First-principles data

La2YGe (P4/mmm) was studied in DFT-r2SCAN, where its volume equals 27.9 Å³/atom.
Experimentally, unstrained PdSe2 (Pbca) has a volume of 21.20 Å³/atom (diffraction). Within optB88-vdW, PdSe2 (P21/c) (+2% biaxial strain in the (001) plane) is found to have a volume of 22.8 Å³/atom.
HfSSe (Pmn21) was studied in rVV10, where its volume equals 24.6 Å³/atom.
Ba2ZrSnO6 (I4/m) was studied in DFT-PBEsol, where its volume equals 14.3 Å³/atom.
HfTiSn (I4mm) was studied in DFT (LDA), where its volume equals 19.0 Å³/atom.
Experiment gives ZnSe (F-43m) a volume of 22.55 Å³/atom (diffraction). zinc-blende ZnSe (F-43m) was studied in DFT-r2SCAN, where its volume equals 22.7 Å³/atom.
Within DFT-PBEsol, RhAg5 (P4/mmm) is found to have a volume of 16.1 Å³/atom.
Sc2NiGa (P4/mmm) was studied in MACE-MPA-0 (machine-learned potential), where its volume equals 17.4 Å³/atom.
ordered Sc0.5Al0.5N (P3m1) was studied in DFT-PBEsol, where its volume equals 12.2 Å³/atom.
Within DFT-r2SCAN, CsCdP (P-6m2) is found to have a volume of 32.8 Å³/atom.
RuMo5Al2 (P-4m2) was studied in DFT-PBEsol, where its volume equals 14.7 Å³/atom.
Within bond-order (force field), ordered CdSe0.6Te0.4 (R3m) (-0.75% uniaxial strain parallel to [0001]) is found to have a volume of 29.9 Å³/atom.
GaAl2PAs2 (I-4m2) (-2% uniaxial strain parallel to [001]) was studied in PET-MAD-S 1.6 (machine-learned potential), where its volume equals 21.9 Å³/atom.
MgZnSi2As4 (Pc) was studied in DFT-PBEsol, where its volume equals 22.4 Å³/atom.
Experiment gives unstrained Cu3N (Pm-3m) a volume of 13.87 Å³/atom (diffraction). Within PBEsol+U, Cu3N (Pm-3m) (+2.4% isotropic strain within the (110) plane) is found to have a volume of 14.1 Å³/atom.
ZrSnSe2Te2 (P3m1) was studied in r²SCAN+rVV10, where its volume equals 28.9 Å³/atom.